Pd2In3 (space group P-3m1) / DFT-r2SCAN / formation energy: -0.6 eV per atom; vs lab value: formation enthalpy = -285 kJ/mol (300 K, high-temperature direct drop calorimetry)
K6FeW2O12 (space group C2/m) / r²SCAN+U / calculated band gap: 2.3 eV